Simulation summary

Q: What does r2SCAN meta-GGA give for Ag24BeSi7O32 (space group R3)?
A: The shear modulus is 24 GPa and the Young's modulus is 68 GPa.

Q: What does r2SCAN+U give for manganous fluoride (MnF2) (space group #61)?
A: The shear modulus is 39 GPa and the Young's modulus is 104 GPa.
In the lab, MnF2 (rutile, P42/mnm) shows a shear modulus of 30.84 GPa (298 K, Hill average from single-crystal elastic constants, resonance).

Q: What does r2SCAN meta-GGA give for Ta2NaSi4N8 (space group #58)?
A: The shear modulus is 85 GPa and the Young's modulus is 212 GPa.

Q: What does r2SCAN+U give for Sn3Ti4FeO16 (space group #12)?
A: The shear modulus is 102 GPa and the Young's modulus is 263 GPa.

Task: estimate the r2SCAN meta-GGA result for In2Pd5La (space group #139).
Answer: shear modulus 39 GPa and Young's modulus 105 GPa

Q: What does r2SCAN meta-GGA give for Mo3TaSi8 (space group #123)?
A: The shear modulus is 172 GPa and the Young's modulus is 405 GPa.

Task: estimate the DFT (PBEsol) result for Ti2HfMg2CN4 (space group #160).
Answer: shear modulus 157 GPa and Young's modulus 378 GPa

Q: What does r2SCAN meta-GGA give for triiron silicide (Fe3Si) (space group #194)?
A: The shear modulus is 60 GPa and the Young's modulus is 160 GPa.
As measured, Fe3Si (Fm-3m) has a shear modulus of 88 GPa (experimental value quoted from Rausch and Kayser) and a Young's modulus of 200 GPa (polycrystal, 293 K, flexural resonance).

Q: What does r2SCAN meta-GGA give for B4As3P (space group Pmn21)?
A: The shear modulus is 147 GPa and the Young's modulus is 332 GPa.

Q: What does r2SCAN meta-GGA give for Sc2CuKS4 (space group #63)?
A: The shear modulus is 39 GPa and the Young's modulus is 97 GPa.

Task: estimate the r2SCAN meta-GGA result for IrSrO3 (space group #62).
Answer: shear modulus 32 GPa and Young's modulus 86 GPa

Task: estimate the r2SCAN+rVV10 result for BiSc2O3F3 (space group P31m).
Answer: shear modulus 38 GPa and Young's modulus 94 GPa

Q: What does r2SCAN+rVV10 give for Heusler Pd2MgSb?
A: The shear modulus is 32 GPa and the Young's modulus is 89 GPa.

Q: What does r2SCAN meta-GGA give for Pd4Pt4Bi (space group I4/mmm)?
A: The shear modulus is 46 GPa and the Young's modulus is 127 GPa.

Task: estimate the r2SCAN+rVV10 result for SnHgAg2Te4 (space group #156).
Answer: shear modulus 7 GPa and Young's modulus 19 GPa

Q: What does r2SCAN meta-GGA give for Ta8Ba7O24 (space group #221)?
A: The shear modulus is 106 GPa and the Young's modulus is 270 GPa.

Q: What does r2SCAN meta-GGA give for BaPd4Ge12 (space group Im-3)?
A: The shear modulus is 10 GPa and the Young's modulus is 29 GPa.

Q: What does r2SCAN+rVV10 give for MgRb2SiTe2Se2 (space group #113)?
A: The shear modulus is 12 GPa and the Young's modulus is 31 GPa.

Task: estimate the r2SCAN meta-GGA result for Al12Ru4Y3 (space group #194).
Answer: shear modulus 81 GPa and Young's modulus 202 GPa

Task: estimate the r2SCAN meta-GGA result for perovskite zinc metagermanate (space group #62).
Answer: shear modulus 117 GPa and Young's modulus 302 GPa

Q: What does r2SCAN meta-GGA give for Zr3Te2 (space group #139)?
A: The shear modulus is 29 GPa and the Young's modulus is 70 GPa.

Q: What does r2SCAN meta-GGA give for ScZr2Ti2N4 (space group C2/m)?
A: The shear modulus is 150 GPa and the Young's modulus is 365 GPa.

Q: What does r2SCAN meta-GGA give for Pt2IrMo (space group #12)?
A: The shear modulus is 150 GPa and the Young's modulus is 386 GPa.

Q: What does r2SCAN meta-GGA give for PdY2Se (space group #63)?
A: The shear modulus is 35 GPa and the Young's modulus is 92 GPa.